According to DFT-PBE, tetragonal CoRuSi$_{2}$ in P4mm, No. 99 (under 6 GPa) has a cell parameter a of 3.051 Å, a c-axis length of 5.166 Å, a ρ of 7.462 g cm⁻³, a mean nearest-neighbor separation of 2.319 Å, a minimum distance from Ru to its nearest neighbors of 2.400 Å and a first-shell Ru bond distance (max.) of 3.051 Å.

At the DFT-PBEsol level, tetragonal MoGeSi in I4mm, No. 107 (+1.5% biaxial strain parallel to (001), zero out-of-plane strain) shows a mean nearest-neighbor separation of 2.625 Å, a minimum distance from Mo to its nearest neighbors of 2.652 Å and a first-shell Mo bond distance (max.) of 2.738 Å.

According to PET-OMat-S (machine-learned potential), hexagonal SiGe in P6$_{3}$/mmc, No. 194 (uniaxial [11$\bar{2}$0] strain of +2.4%, laterally clamped) (remark: without LO-TO splitting) has a top zone-centre optical mode of 453 cm-1. Measurements on Si0.5Ge0.5 (diamond-type random alloy, Fd-3m) find a highest zone-centre phonon of 490 cm⁻¹ (film, 300 K, Raman scattering).

According to DFT-PBEsol, orthorhombic TaMoCSn in Pmm2, No. 25 has a ρ of 9.593 g cm⁻³, a mean nearest-neighbor separation of 2.195 Å, a cell parameter a of 3.023 Å, a unit-cell edge length b of 3.165 Å, a c-axis length of 7.375 Å and an average distance from the Ta site to its 4 nearest neighbors of 2.759 Å.

According to r2SCAN+rVV10, CdCl2-type NiCl$_{2}$ (+1% biaxial strain parallel to (0001)) has a largest local spin magnetic moment μ$_{spin}$ of 1.568 μ_B, a strain energy per atom of 1.285 meV/atom and a direction-averaged in-plane stress σ$_{ip}$ (positive for tension) of 1.250 GPa. Measurements on unstrained NiCl2 (R-3m) find an ordered moment of 2.11 μB (for Ni).

According to DFT-PBEsol, hexagonal ZrN in P$\bar{6}$m2, No. 187 (remark: doubtful) has a Fermi velocity averaged over the Fermi surface of 3.192 10⁵ m/s.

At the DFT-PBE level, rhombohedral Ti$_{2}$CO in R$\bar{3}$m, No. 166 shows an atomic volume of 10.1 Å^3/atom.

At the rigid-ion Morse (force field) level, orthorhombic GeSiO$_{4}$ in Cmmm, No. 65 (uniaxial [100] strain of +1.6%, laterally clamped) shows a strain energy per atom of 3.115 meV/atom and a stress along the uniaxial loading direction (positive for tension) of 6.836 GPa.

At the DFT-PBE level, cubic Pr$_{3}$InC in Pm$\bar{3}$m, No. 221 shows a computed E$_{gap}$ of 0.00 eV.

According to DFT-PBEsol, In5ScN6 in Cm has a heat of formation of -0.33 eV/atom.

At the HSE06@PBE level, an ultrathin sheet of LaOBiS$_{2}$ shows an ionization potential (IP) of 5.53 eV.

At the DFT (LDA) level, rhombohedral K$_{4}$CdAs$_{2}$ in R$\bar{3}$m, No. 166 shows an atomic volume of 35.0 Å^3/atom. When it is measured, the volume is 38.42 Å³/atom (diffraction).

At the DFT-PBE level, wurtzite CuCl in P63mc (+1.6% uniaxial strain along [1-100]) shows a harmonic average of the effective mass of holes over crystal directions of 0.896 m_e, a strain energy per atom of 0.485 meV/atom and a stress along the uniaxial loading direction (positive for tension) of 0.495 GPa. When unstrained CuCl (F-43m) is measured, the hole mass is 2 m_e.

At the DFT-PBEsol level, α-AlF$_{3}$ shows a CBM effective mass of 0.54 m_e.

According to DFT-PBE, bütschliite K$_{2}$CaC$_{2}$O$_{6}$ (remark: without LO-TO splitting) has a top zone-centre optical mode of 1385 cm-1. Experimentally, it has a highest zone-centre phonon of 1401 cm⁻¹ (Raman spectroscopy).

According to DFT-PBE, monoclinic AuAgSn$_{3}$ in C2, No. 5 (+4.5% [100] uniaxial strain) has a DOS within ~0.2 eV of E$_{F}$ of 0.395 states/eV per atom.

At the PBE+D3(BJ) level, trigonal Ga$_{4}$Te$_{2}$SeS in P3m1, No. 156 shows a CBM effective mass of 0.15 m_e.

According to PBE+D4, a sheet of AlPN2 (+0.8% biaxial strain in its plane) has an E$_{vac}$ − E$_{CBM}$ of 4.28 eV.

According to DFT (r2SCAN), rhombohedral Zn$_{2}$SnGeO$_{6}$ in R3, No. 146 has a cell parameter a of 5.158 Å, a c-axis length of 13.89 Å, a ρ of 6.509 g cm⁻³, a mean nearest-neighbor separation of 1.947 Å, a minimum distance from Sn to its nearest neighbors of 2.034 Å and a first-shell Sn bond distance (max.) of 2.104 Å.

According to DFT-PBE, orthorhombic Ag$_{3}$CuIn$_{8}$ in C222, No. 21 (-1.5% biaxial strain parallel to (001)) has a direction-averaged in-plane stress σ$_{ip}$ (positive for tension) of -2.071 GPa.

According to DFT-PBEsol, rhombohedral GaAl$_{3}$O$_{6}$ in R3, No. 146 (uniaxial [0001] strain of +3%, laterally clamped) (remark: doubtful) has a harmonic average of the effective mass of holes over crystal directions of 1.712 m_e.

According to SevenNet-l3i5 (machine-learned potential), tetragonal Hf$_{2}$CN in P4/mmm, No. 123 has a Hill shear modulus of 152.7 GPa, a Young's modulus E in the Hill approximation of 382.9 GPa, an elastic stiffness coefficient c$_{11}$ of 444.4 GPa, an elastic stiffness coefficient c$_{12}$ of 186.9 GPa, an elastic stiffness coefficient c$_{13}$ of 134.7 GPa and an elastic stiffness coefficient c$_{33}$ of 534.2 GPa.

According to DFT-PBEsol, rhombohedral YGaAl$_{2}$O$_{6}$ in R32, No. 155 (remark: doubtful) has a harmonic average of the effective mass of holes over crystal directions of 0.802 m_e.

At the PET-OMat-S (machine-learned potential) level, orthorhombic BaCoOSe in Cmcm, No. 63 (+2.4% biaxial strain parallel to (001), zero out-of-plane strain) shows a strain energy per atom of 8.739 meV/atom and a direction-averaged in-plane stress σ$_{ip}$ (positive for tension) of 2.522 GPa.

At the DFT-PBEsol level, spinel MgY$_{2}$S$_{4}$ shows a lowest zone-center optical phonon frequency (negative if imaginary) of 55.29 cm-1, an average high-frequency dielectric constant of 5.606, a directionally averaged long-wavelength refractive index of 2.368 and a Δn (n$_{e}$ − n$_{o}$) of 0.000.

At the DFT-PBEsol level, orthorhombic FeRhPtAl in Pmmm, No. 47 (+1% [010] uniaxial strain) shows a DOS within ~0.2 eV of E$_{F}$ of 0.816 states/eV per atom, a Fermi velocity averaged over the Fermi surface of 2.831 10⁵ m/s, a spin polarization around the Fermi energy of -72.40 %, a largest local spin magnetic moment μ$_{spin}$ of 2.994 μ_B, a strain energy per atom of 0.655 meV/atom and a stress along the uniaxial loading direction (positive for tension) of 1.721 GPa.

At the DFT-PBEsol level, cubic ThS in Fm$\bar{3}$m, No. 225 shows an atomic volume of 22.6 Å^3/atom. Experiment gives it a volume of 22.93 Å³/atom (diffraction).

At the DFT (LDA) level, ScN in P63/mmc (-0.75% biaxial strain in the (0001) plane) shows a strain energy per atom of 1.781 meV/atom and a direction-averaged in-plane stress σ$_{ip}$ (positive for tension) of -3.031 GPa.

At the DFT-PBEsol level, tetragonal K$_{3}$TaO$_{8}$ in I$\bar{4}$2m, No. 121 (-0.8% biaxial strain parallel to (001)) shows a CBM effective mass of 1.51 m_e.

At the PBE+U level, rock-salt CdO shows a bulk modulus B of 143 GPa. As measured, it has a bulk modulus of 148 GPa (monteponite, isothermal).

According to DFT (r2SCAN), β-tin-type InSb in I$\bar{4}$m2, No. 119 (+1.6% biaxial strain parallel to (001), zero out-of-plane strain) (remark: doubtful) has a strain energy per atom of 5.719 meV/atom.

According to DFT-PBE, CsNaCl2 in R-3m has a static ε$_{r}$ of 7.6.